Calculated properties

monoclinic PdCo2Ni (P21/m), +2% biaxial strain in the (100) plane by PBEsol → volume 11.9 Å³ per atom
cubic InF3 (Pm-3m) by r2SCAN → volume 17.7 Å³ per atom; vs experimental value: InF3 (R-3c): volume 15.19 Å³/atom (diffraction)
M'-type YTaO4 by PBEsol → volume 12.1 Å³ per atom; vs experimental value: volume 12.22 Å³/atom (diffraction)
tetragonal Sr2HfTiO6 (I4/m), +3% biaxial strain in the (110) plane by PBEsol → volume 13.2 Å³ per atom
TaAl (R-3m) by PBE → volume 17.3 Å³ per atom
monoclinic Ga3Al3NAs5 (Pm), -2.4% uniaxial strain along [001] by PBEsol → volume 20.0 Å³ per atom
orthorhombic SrMgF4 (Pmn21) by LDA → volume 11.8 Å³ per atom; vs experimental value: SrMgF4 (P21): volume 13.20 Å³/atom (150 K, diffraction)
trigonal TiSiC2 (P3m1) by PBE → volume 11.8 Å³ per atom
CsTlNb2O7 (P4/mmm) by PBEsol → volume 15.4 Å³ per atom
MoW3 (Fm-3m) by SevenNet-0 (machine-learned potential) → volume 16.2 Å³ per atom
trigonal MoZr2N3 (P-3m1) by PBE → volume 11.4 Å³ per atom
orthorhombic PdPtNi2 (Pmm2) by EAM (force field) → volume 12.7 Å³ per atom
tetragonal Al3P2As (I-4m2) by vdW-DF2 → volume 23.1 Å³ per atom
monoclinic TaWSi4 (C2/m), +1.5% uniaxial strain along [100] by SevenNet-l3i5 (machine-learned potential) → volume 14.3 Å³ per atom
CoAuCu2Sn4 (P3m1), at 3 GPa by LDA → volume 17.7 Å³ per atom
Pb2HfTiO6 (P4mm), -0.8% biaxial strain in the (001) plane by PBE → volume 13.9 Å³ per atom